Task: estimate the DFT-r2SCAN result for a (10-13)-oriented surface of Sc3Sb2S (P-3m1, No. 164).
Answer: work function 3.64 eV

Q: What does DFT-r2SCAN give for the (100) surface of Pd5GaAs (P4/mmm)?
A: The adsorption energy of whole H2S in r2SCAN is -0.73 eV.

Q: What does DFT-HSE06 give for GdAg3Se3 (R-3, No. 148)?
A: The calculated band gap is 1.62 eV.

Task: estimate the DFT-r2SCAN result for Na2GeSe3 (P2_1/c, No. 14).
Answer: calculated band gap 2.17 eV
When it is measured, the band gap is 2.6 eV (absorption edge in optical transmission).